Mo2Fe2NiSi4 (P3m1) | MS2 (remark: doubtful: it includes the strain energy of another functional's geometry) | formation energy from the elements: 0.10 eV/atom
SnSSe (C2/m) | r2SCAN+rVV10 (remark: doubtful: it includes the strain energy of another functional's geometry) | formation energy from the elements: -0.52 eV/atom
Sb2GaPAs2 (Imm2) | PBEsol | formation energy from the elements: 0.16 eV/atom
WMoRuO9 (P4mm) | PBE (remark: doubtful: it includes the strain energy of another functional's geometry) | formation energy from the elements: -1.55 eV/atom
Pb3Ge5 (C222) | LDA (remark: doubtful: it includes the strain energy of another functional's geometry) | formation energy from the elements: 0.21 eV/atom
Ge2BiSbS5 (R3m) | LDA (remark: doubtful: it includes the strain energy of another functional's geometry) | formation energy from the elements: -0.31 eV/atom
WSSe (P-6m2) | optB88-vdW (remark: doubtful: it includes the strain energy of another functional's geometry) | formation energy from the elements: -0.75 eV/atom
Hf3NbO8 (Pmm2) | MACE-MPA-0 (machine-learned potential) | formation energy from the elements: -3.40 eV/atom
InAgTe2 (P-42_1m) | PBE | formation energy from the elements: -0.14 eV/atom; vs lab value: InAgTe2 (I-42d): formation enthalpy = -115.1 kJ/mol, or -0.2982 eV/atom (powder, 298 K, solid-state EMF at 420-489 K)
ordered Cd0.5Zn0.5S0.75Se0.25 (P3m1) | WC (remark: doubtful: it includes the strain energy of another functional's geometry) | formation energy from the elements: -0.67 eV/atom
GeScInTe4 (I-4m2) | PBE | formation energy from the elements: -0.45 eV/atom
Sr2ZrPbO6 (Amm2) | PBEsol | formation energy from the elements: -2.54 eV/atom
InSbSeTe2 (Cm) | PBEsol | formation energy from the elements: -0.22 eV/atom
ordered SnPb2Se1.5Te1.5 (Cm) | PBE | formation energy from the elements: -0.47 eV/atom
Ti3Nb2VN6 (Amm2) | LDA (remark: doubtful: it includes the strain energy of another functional's geometry) | formation energy from the elements: -1.78 eV/atom
Ge2VSbTe5 (P3m1) | SCAN (remark: doubtful: it includes the strain energy of another functional's geometry) | formation energy from the elements: -0.14 eV/atom
ScSbSTe2, isolated sheet | PET-MAD-S 1.6 (machine-learned potential) | formation energy from the elements: -0.91 eV/atom
Cd3SeTe2 (P63mc) | LDA | formation energy from the elements: -0.29 eV/atom
CrCo3 (R-3m) | BLYP (remark: doubtful: it includes the strain energy of another functional's geometry) | formation energy from the elements: 0.14 eV/atom
CSn2N4 (Pm) | PET-OMat-S (machine-learned potential) | formation energy from the elements: 0.68 eV/atom
4H-SiC (P63mc) | PBEsol (remark: doubtful: it includes the strain energy of another functional's geometry) | formation energy from the elements: -0.27 eV/atom; vs lab value: formation enthalpy = -66.6 kJ/mol (4H)
ScB2N3 (Cmc2_1) | PBE (remark: doubtful: it includes the strain energy of another functional's geometry) | formation energy from the elements: -1.21 eV/atom
ordered AgIn0.5Al0.5O2 (P1) | PBE | formation energy from the elements: -1.47 eV/atom
TaTiO4 (Cmmm) | PBE | formation energy from the elements: -2.86 eV/atom